DFT results

hexagonal Ni₅Co in P-6m2 by WC -> net moment 0.82 μB per atom
rhombohedral InLaTe₂ in R3m, [11-20] axis strained by +2%, remaining dimensions unchanged by DFT (PBEsol) (remark: doubtful) -> static permittivity 27.7
tetragonal CdAg₂Se₄ in I4₁/a, at p = 6 GPa by HSEsol -> calculated smallest direct gap 1.183 eV
cubic GaCr₃ in Fm-3m by DFT (PBEsol) -> net moment 0.69 μB per atom
trigonal Pt₂TaSSe₅ in P3m1, biaxially strained by -0.8% in the (0001) plane by r2SCAN+D3(BJ) -> strain normal to the (0001) plane 1.148 %
cubic Rh₆Sm₂BC in Fm-3m by HISS -> volume 14.5 Å³ per atom
TlGaTe2 in P3m1 by rVV10 -> volume 34.9 Å³ per atom [measured: TlGaTe2 (I4/mcm): volume 30.48 Å³/atom (diffraction)]
orthorhombic Ag₂O₃ in Fdd2 by SevenNet-l3i5+D3(BJ) (machine-learned potential) -> lowest optical phonon at the zone centre (negative if imaginary) 91.95 cm⁻¹